{"formula": "CaScTiO4F", "sg": "Pnma, #62", "xc": "HSE", "computed minimum vertical gap between the valence and conduction bands [eV]": 5.52, "ρ [g/cm3]": 3.51, "energy above the convex hull of competing phases [meV atom⁻¹]": 73}
{"formula": "ErCl2", "sg": "P63/mmc, #194", "xc": "HSE", "remark": "4f levels left out", "computed minimum vertical gap between the valence and conduction bands [eV]": 1.35}
{"formula": "ZrSe2", "sg": "P63mc", "lab value": "ZrSe2 (P-3m1): smallest direct gap 1.61 eV", "xc": "optB86b-vdW", "computed minimum vertical gap between the valence and conduction bands [eV]": 1.02}
{"formula": "Sr3(CN2)2Te", "sg": "Pnnm, #58", "xc": "HSE", "computed minimum vertical gap between the valence and conduction bands [eV]": 3.17, "ρ [g/cm3]": 3.73}
{"formula": "LiCaAs", "sg": "P-62m, #189", "xc": "HSE", "computed minimum vertical gap between the valence and conduction bands [eV]": 1.97, "computed fundamental gap including spin–orbit effects [eV]": 1.91}
{"formula": "Lu4Al2O9", "sg": "P21/c", "xc": "HSE", "computed minimum vertical gap between the valence and conduction bands [eV]": 5.79, "computed fundamental gap including spin–orbit effects [eV]": 5.76}
{"formula": "PbO", "sg": "Pnma, #62", "lab value": "PbO (P4/nmm): smallest direct gap 2.84 eV (300 K, optical absorption)", "xc": "HSE", "computed minimum vertical gap between the valence and conduction bands [eV]": 2.81}
{"formula": "Nd2O3", "sg": "R-3c, #167", "lab value": "Nd2O3 (Ia-3): optical gap 4.8 eV (give or take 0.1, at an unstated temperature, by spectroscopic ellipsometry, on an epitaxial film); Nd2O3 (P-3m1): band gap 4.8 eV", "xc": "HSE", "remark": "4f levels left out", "computed minimum vertical gap between the valence and conduction bands [eV]": 5.60, "computed fundamental gap including spin–orbit effects [eV]": 5.20}
{"formula": "Zn(IO3)2", "sg": "Pa-3", "xc": "r²SCAN", "computed minimum vertical gap between the valence and conduction bands [eV]": 3.83}
{"formula": "InSbO2F4", "sg": "P21/c, #14", "xc": "HSE", "computed minimum vertical gap between the valence and conduction bands [eV]": 2.59, "computed fundamental gap including spin–orbit effects [eV]": 2.56}
{"formula": "AlPoI", "sg": "Pnma, #62", "xc": "HSE", "computed minimum vertical gap between the valence and conduction bands [eV]": 2.71}
{"formula": "BaY2F8", "sg": "C2/m, #12", "xc": "HSE", "computed minimum vertical gap between the valence and conduction bands [eV]": 9.58}
{"formula": "SiAsSe", "sg": "P21/c", "xc": "r²SCAN+rVV10", "computed minimum vertical gap between the valence and conduction bands [eV]": 2.39}
{"formula": "Pb2Ti3O8", "sg": "Pbam, #55", "xc": "HSE", "computed minimum vertical gap between the valence and conduction bands [eV]": 4.01}
{"formula": "LaVO4", "sg": "Cmce, #64", "lab value": "LaVO4 (monoclinic monazite, P21/c): band gap 3.5 eV (powder)", "xc": "HSE", "computed minimum vertical gap between the valence and conduction bands [eV]": 4.65, "computed fundamental gap including spin–orbit effects [eV]": 4.65}
{"formula": "Zn2SiO4-IV", "lab value": "Zn2SiO4 (willemite, R-3): band gap 5.4 eV", "xc": "HSE", "computed minimum vertical gap between the valence and conduction bands [eV]": 4.65}
{"formula": "K6FeSi8", "sg": "P-1", "xc": "HSE", "computed minimum vertical gap between the valence and conduction bands [eV]": 1.36}
{"formula": "TeSe3", "sg": "P3121, #152", "xc": "HSE", "computed minimum vertical gap between the valence and conduction bands [eV]": 1.32, "computed fundamental gap including spin–orbit effects [eV]": 0.99}
{"formula": "TaN2H2", "sg": "R3m, #160", "xc": "r²SCAN+rVV10", "computed minimum vertical gap between the valence and conduction bands [eV]": 1.23}
{"formula": "SnClF2", "sg": "Cm, #8", "xc": "HSE", "computed minimum vertical gap between the valence and conduction bands [eV]": 4.42}
{"formula": "RbY2CuS4", "sg": "Cmcm", "xc": "HSE", "computed minimum vertical gap between the valence and conduction bands [eV]": 2.12, "computed fundamental gap including spin–orbit effects [eV]": 1.97}
{"formula": "BaW6O12", "sg": "R-3, #148", "xc": "HSE", "computed minimum vertical gap between the valence and conduction bands [eV]": 3.06}
{"formula": "CaRuO4", "sg": "Pbcn", "xc": "HSE", "computed minimum vertical gap between the valence and conduction bands [eV]": 2.16}
{"formula": "KTaO3", "sg": "Pm-3m", "lab value": "smallest direct gap 4.15 eV (295 K, spectroscopic ellipsometry), density 7.013 g/cm³ (perovskite type, X-ray cell volume)", "xc": "HSE", "computed minimum vertical gap between the valence and conduction bands [eV]": 4.24, "ρ [g/cm3]": 7.03, "energy above the convex hull of competing phases [meV atom⁻¹]": -65}
{"formula": "SrCa3P2I2", "sg": "R-3m, #166", "xc": "HSE", "computed minimum vertical gap between the valence and conduction bands [eV]": 2.39}
{"formula": "Na2CaMo6Se8", "sg": "P1, #1", "xc": "HSE", "computed minimum vertical gap between the valence and conduction bands [eV]": 1.88, "computed fundamental gap including spin–orbit effects [eV]": 1.75}
{"formula": "Cd5(SH)S4Cl", "sg": "Pmn21, #31", "xc": "HSE", "computed minimum vertical gap between the valence and conduction bands [eV]": 2.49, "computed fundamental gap including spin–orbit effects [eV]": 2.47}
{"formula": "LaCu3S3", "sg": "R-3c, #167", "xc": "HSE06+D3", "computed minimum vertical gap between the valence and conduction bands [eV]": 1.49, "computed fundamental gap including spin–orbit effects [eV]": 0.70, "ρ [g/cm3]": 6.01, "energy above the convex hull of competing phases [meV atom⁻¹]": 114}
{"formula": "Zn4PS2Br", "sg": "Pmn21", "xc": "HSE", "computed minimum vertical gap between the valence and conduction bands [eV]": 2.85, "computed fundamental gap including spin–orbit effects [eV]": 2.84}
{"formula": "AgHfF7", "sg": "P21, #4", "xc": "HSE", "computed minimum vertical gap between the valence and conduction bands [eV]": 2.41, "computed fundamental gap including spin–orbit effects [eV]": 2.40}
{"formula": "CuV2O5", "sg": "Pnma", "xc": "HSE", "computed minimum vertical gap between the valence and conduction bands [eV]": 1.60}
{"formula": "As2Se3", "sg": "Cc, #9", "lab value": "As2Se3 (amorphous): optical gap 1.7 eV (optical absorption edge); As2Se3 (phase not stated): smallest direct gap 2.0 eV (single crystal, 300 K, optical absorption)", "xc": "HSE", "computed minimum vertical gap between the valence and conduction bands [eV]": 1.93, "computed fundamental gap including spin–orbit effects [eV]": 1.85}